formula  space group  system  theory  result  experiment
AgBiP2Se6  R-3  lattice parameters and atomic positions from r2SCAN+rVV10  HISS  computed VBM–CBM gap 2.4 eV  band gap 1.6 eV (an indirect gap, at 20 K, by optical transmission, on a thin flake)
NaSc(SeO3)2  Pnma  on the r2SCAN structure  r2SCAN0  computed E_g^dir 6.45 eV  optical gap 5.5 eV (298 K, UV-vis diffuse reflectance)